Simulation summary

When YAlO3 (Pnma) is measured, the longitudinal speed of sound is 8.13 km/s (at room temperature, from the elastic moduli and density). When YAlO3 (perovskite structure, Pnma) is measured, the transverse speed of sound is 4.57 km/s (polycrystal). MACE-MPA-0+D3(BJ) (machine-learned potential) gives YAlO3 (space group R-3) an elastic constant C44 of 75.91 GPa, a Poisson's ratio (Hill average) of 0.322, a longitudinal speed of sound in a polycrystal of 7.544 km/s, a transverse speed of sound in a polycrystal of 3.867 km/s and an elastic Debye temperature of 574.0 K.